Calculated properties

Compound	Symmetry	System	Theory	Average volume per atom [Å3/atom]	experiment
LaBi7Ti16O44	P1	-	r2SCANh	12.1	-
Bi3GaO6	Cmc21	-	r2SCAN+rVV10	15.0	-
In2GeSe	I-42d	-	r2SCAN	29.6	-
orthorhombic IrS2 (iridium disulfide)	Pnma, orthorhombic	-	r2SCAN	16.8	volume = 16.54 Å³/atom (diffraction)
triclinic Ni14Pt2Si16Cl	P1, triclinic	spin-paired calculation	r2SCAN	13.0	-
TaRuB	Pmma	-	r2SCAN	12.1	-
orthorhombic Na2AgIn3	Fmm2, orthorhombic	spin-paired calculation	r2SCAN+rVV10	23.7	-
tetragonal SmTiNi	P4/nmm, tetragonal	-	r2SCAN	19.7	-